Experiment gives TiMnO3 (R3c) an ordered moment of 3.9 μB (for Mn, 2 K, neutron diffraction). LDA+U predicts that LiNbO3-type TiMnO3 has a largest on-site spin moment of 4.470 Bohr magnetons. PBE predicts that the neutral H interstitial in WO3 (Pm-3m) (32-atom supercell) (remark: doubtful) has a largest on-site spin moment of 0.818 Bohr magnetons. LDA gives a neutral W vacancy in WMoS2Se2 (P-6m2) (24-atom cell) a largest on-site spin moment of 0.000 Bohr magnetons. PBEsol gives a substitutional Cd impurity at the Al site in a sheet of AlS (site fraction 1/18) a largest on-site spin moment of 0.090 Bohr magnetons. PBEsol gives CoCO3 (R-3c) a largest on-site spin moment of 2.503 Bohr magnetons. HSE06 gives RuHfSr2O6(100) surface (I4/m) (11.4 Å thick film) (remark: doubtful: differences from other cells or methods may come from unequal k-meshes, smearings or other settings) a largest on-site spin moment of 1.188 Bohr magnetons. r2SCAN gives a neutral Si vacancy defect in stishovite (SiO2) (48-atom supercell) a largest on-site spin moment of 0.407 Bohr magnetons. PBE+D3(BJ) predicts that a substitutional Ca impurity at the Sc site in AgScP2S6 (P-31c) (site fraction 1/4) has a largest on-site spin moment of 0.191 Bohr magnetons. LDA+U predicts that CuMgO3 (R-3) has a largest on-site spin moment of 0.526 Bohr magnetons. PBEsol gives a substitutional N impurity at the O site (site 6 of 6) in ordered W0.75Mo0.25O3 (P4) (site fraction 1/24) (remark: doubtful) a largest on-site spin moment of 0.219 Bohr magnetons. rev-vdW-DF2 predicts that a two-dimensional structure of CoCl2 (P-3m1) (1L) has a largest on-site spin moment of 2.482 Bohr magnetons. LDA predicts that CrAgS2(11-20) surface (R3m) (6.9 Å thick film) has a largest on-site spin moment of 3.054 Bohr magnetons.